## KTlPbO2 (C2/m)
r²SCAN+rVV10 results
ρ$_{calc}$: 7.84 g/cc
cohesive energy per atom: 3.63 eV atom⁻¹

## SrInAlSe4 (Ama2)
r²SCAN+rVV10 results
formation energy from the elements: -1.3 eV atom⁻¹

## SrRuSiO$_5$ (C2/c, No. 15)
r2SCAN results
formation energy from the elements: -2.5 eV atom⁻¹

## Zr$_2$BiAs (P6$_3$/mmc, No. 194)
r2SCAN results
total magnetic moment per atom: 0.0 μ_B/atom

## B2O3 (P41212)
HSE06 results
total magnetic moment per atom: 0.0 μ_B/atom

## LiSi (I41/a)
r2SCAN results
V/N: 16 A^3/atom
expt.: volume = 15.70 Å³/atom (293 K, diffraction)

## Sr2Si (P21/c)
r2SCAN results
ρ$_{calc}$: 3.05 g/cc
cohesive energy per atom: 3.16 eV atom⁻¹

## HoAu$_4$ (I4/m, No. 87)
PBE results
shear modulus of elasticity: 29.8 GPa
elastic modulus: 82 GPa

## Rb$_2$AgPS$_4$ (P$\bar{1}$, No. 2)
HSE06 results
calculated electronic band gap: 3.5 eV
expt.: band gap = 2.6 eV (298 K, diffuse reflectance)

## InNbF$_6$ (Fm$\bar{3}$m, No. 225)
PBE results
V/N: 27 A^3/atom

## LiSr$_2$AlO$_4$ (Cmc2$_1$, No. 36)
PBE results
total magnetic moment per atom: 0.0 μ_B/atom

## MgCoNi (Imma)
r2SCAN results
formation energy from the elements: -0.1 eV atom⁻¹

## BiHgF$_5$ (P3m1, No. 156)
HSE06 results
total magnetic moment per atom: 0.0 μ_B/atom

## NaNi2O4 (R-3m)
HSE06 results
E$_g$ (HSE06): 1.48 eV

## Pr$_3$Mg$_3$Cu$_2$Ag (P$\bar{6}$2m, No. 189)
PBE results
B$_0$: 52 GPa

## ZrTiNb (P3m1)
PBE results
formation energy from the elements: 0.1 eV atom⁻¹

## γ-LiFeO2 (I41/amd)
PBE results
ρ$_{calc}$: 4.26 g/cc
ΔE vs. competing phases: 2 meV per atom
cohesive energy per atom: 4.76 eV atom⁻¹
expt.: LiFeO2 (cubic, Fm-3m): density = 4.368 g/cm³ (single crystal)

## LiRh$_3$B (Pm$\bar{3}$m, No. 221)
r2SCAN results
formation energy from the elements: -0.1 eV atom⁻¹

## CrB-type YGe (Cmcm, No. 63)
PBE results
V/N: 23 A^3/atom

## Bi$_2$Mn$_2$O$_7$ (Fd$\bar{3}$m, No. 227)
r²SCAN+U results
calculated min. direct gap: 1.07 eV

## MoGeSb (Pmmn, No. 59)
r2SCAN results
total magnetic moment per atom: 0.0 μ_B/atom

## CsCl-type BaS
r2SCAN results
ρ$_{calc}$: 4.99 g/cc
ΔE vs. competing phases: 190 meV per atom
cohesive energy per atom: 4.73 eV atom⁻¹
expt.: BaS (Fm-3m): cohesive energy = 918 kJ/mol (heats of formation); BaS (cubic, Fm-3m): density = 4.25 g/cm³ (298 K)

## KFeCr$_2$O$_8$ (C2/m, No. 12)
PBEsol+DMFT at 600 K, paramagnetic results
largest DMFT instantaneous on-site magnetic moment (z component): 4.61 μ_B
largest persistent on-site moment along one axis in the paramagnetic DMFT solution: 4.6 μ_B
DMFT band gap in the paramagnetic phase: 1.8 eV

## Ba$_2$MgInBi$_4$ (Cm, No. 8)
r2SCAN results
V/N: 36 A^3/atom